Simulation summary

PbGeSi2O8 [C2] by MACE-MPA-0+D3(BJ) (machine-learned potential) -> mean atomic volume 14.9 Å3/atom
AlAs<sub>2</sub>B<sub>3</sub>P<sub>2</sub> [No. 160] by DFT (PBE) -> formation energy per atom -0.09 eV/atom
cadmium monoxide, 2D sheet by PBE+D3(BJ) -> ionization energy 3.93 eV
AlCo<sub>3</sub> [No. 164] by rev-vdW-DF2 -> D(E) averaged from about 0.4 eV below to about 0.4 eV above E<sub>F</sub> 1.039 states/eV per atom, maximum atom-resolved spin moment 1.651 μB
CoMnS [No. 215] by revPBE (remark: doubtful: it includes the strain energy of another functional's geometry) -> energy difference ΔE with respect to the F-43m ordered configuration 128.3 meV/atom
O<sub>8</sub>TaW<sub>2</sub> [No. 65] by CHGNet 0.3.0 (machine-learned potential) (remark: without LO-TO splitting) -> maximum zone-center phonon frequency (no LO-TO splitting) 877 cm-1
ordered Sn<sub>1.5</sub>Ge<sub>2.5</sub>C [No. 44], ε<sub>biax</sub> = +1.5% in the (001) plane by revPBE+D3(BJ) (remark: doubtful: the k-mesh, or the interpolation on it, may be too coarse) -> D(E) averaged from about 0.2 eV below to about 0.2 eV above E<sub>F</sub> 0.175 states/eV per atom
GeSn5N8 [F-43m], +3% uniaxial strain along [001] by PET-OMat-S (machine-learned potential) -> mean atomic volume 13.2 Å3/atom
rock-salt SrTe [Fm-3m], +1.5% biaxial strain in the (001) plane by DFT (PBEsol) -> theoretical E<sub>gap</sub> 1.60 eV; vs experiment: unstrained SrTe (Fm-3m): smallest direct gap 3.6 eV (optical spectroscopy)
MoReS3Se [P3m1] by PBE+D3(BJ) -> formation energy per atom -0.64 eV/atom
tantalum monophosphide [No. 187] by DFT-LDA -> D(E) averaged from about 0.2 eV below to about 0.2 eV above E<sub>F</sub> 0.145 states/eV per atom
In4P2AsSb [Cm] by DFT (PBE) -> cell length a 14.53 Å, lattice constant b 4.372 Å, unit cell dimension c 7.573 Å, ρ<sub>calc</sub> 5.034 g/cm³, average nearest-neighbor distance ⟨d<sub>NN</sub>⟩ 2.630 Å, conventional-cell β 100.0 deg
Ag<sub>2</sub>AsKO<sub>4</sub> [No. 121] by HSE06@PBE -> theoretical direct gap E<sub>g</sub>,dir 2.634 eV
Ge<sub>2</sub>PbSi [No. 156], at the lattice parameters of SnSiGe<sub>2</sub> by LAK -> D(E) averaged from about 0.4 eV below to about 0.4 eV above E<sub>F</sub> 0.098 states/eV per atom
rock-salt SnAs [Fm-3m] by WC -> theoretical E<sub>gap</sub> 0.00 eV
ordered Mg<sub>0.2</sub>Hg<sub>0.6</sub>Zn<sub>0.2</sub>Te [No. 44], ε<sub>biax</sub> = +1.5% in the (100) plane by PET-OMAD-S (machine-learned potential) -> mean atomic volume 33.5 Å3/atom